DFT results

* tetragonal NaLaSb (P4/nmm): r2SCAN atomic volume 30.4 A^3/atom
* Na2MnOF4 (P4/m): r2SCAN+U atomic volume 13.2 A^3/atom
* rhombohedral MnMoF6 (R-3): r2SCAN atomic volume 14.1 A^3/atom
* monoclinic NaRuWO6 (P21): r2SCAN+U atomic volume 11.8 A^3/atom
* FeF2 (I-42d): r2SCAN+U atomic volume 25.5 A^3/atom [experimental value: FeF2 (P42/mnm): volume 12.17 Å³/atom (diffraction)]
* tetragonal V5B2As (I4/mcm): r2SCAN atomic volume 11.2 A^3/atom
* monoclinic tetraphosphorus trisulfide diiodide (Cm): r2SCAN+D4 atomic volume 30.2 A^3/atom [experimental value: P4S3I2 (P-1): volume 28.89 Å³/atom (180 K, diffraction)]
* monoclinic NaGaB2O5 (Cc): r2SCAN atomic volume 13.5 A^3/atom
* rhombohedral LaPdO3 (R-3): r2SCAN atomic volume 14.3 A^3/atom [experimental value: LaPdO3 (Pnma): volume 12.86 Å³/atom (diffraction)]
* hexagonal NaCaSb (P-62m): r2SCAN atomic volume 28.9 A^3/atom
* tetragonal TiTaO4 (I41md): r2SCAN+U atomic volume 11.4 A^3/atom
* tetragonal PmZn6 (I4/mmm): r2SCAN atomic volume 16.5 A^3/atom